First-principles data

Crystal & Symmetry & experiment & Functional & Result \\
\hline
KBSe$_{4}$ & No. 15 & - & DFT-HSE06 & computed direct band gap 2.20 eV; computed band gap in the presence of spin-orbit coupling 2.12 eV \\
Sr$_{2}$EuReO$_{6}$ & No. 12 & - & DFT-HSE06 & computed direct band gap 0.41 eV \\
CuScSb2S5 & Cmc21 & - & DFT-HSE06 & computed direct band gap 1.59 eV; computed band gap in the presence of spin-orbit coupling 1.54 eV; computed smallest same-k valence-to-conduction gap with SOC 1.56 eV \\
dilithium peroxide & No. 189 & Li2O2 (P63/mmc): optical gap = 3.0 eV (powder, 295 K, UV/Vis diffuse reflectance) & GW (G0W0 from r2SCAN) & computed direct band gap 7.15 eV; QP renormalization factor Z$_{VBM}$ 0.80; CBM quasiparticle weight Z 0.82 \\